CsCoFeO4 (P312)
functional: r²SCAN+U
computed E_g^dir: 1.73 eV

As2 Rb8 Te9 (P1̄)
functional: HSE06
computed E_g^dir: 1.16 eV

Li3 O5 V2 (P2₁/m)
functional: r²SCAN+U
computed E_g^dir: 1.06 eV

B2 H4 O9 Si4 (P1)
functional: PBE
computed E_g^dir: 6.66 eV

BiSI (I41md)
functional: HSE06
computed E_g^dir: 2.76 eV
experiment: BiSI (Pnma): smallest direct gap = 1.63 eV (room-temperature photoluminescence peak)

Cu2 Mg1 O4 (Fd3̄m)
functional: r²SCAN+rVV10
computed E_g^dir: 1.43 eV

Ag5 Cu3 S4 (P2/m)
functional: r²SCANh
computed E_g^dir: 1.87 eV
density: 5.98 g cm⁻³
energy relative to competing phases: 10 meV/atom

Ag2 Bi1 Se4 Y1 (R3̄m)
functional: HSE06
computed E_g^dir: 1.55 eV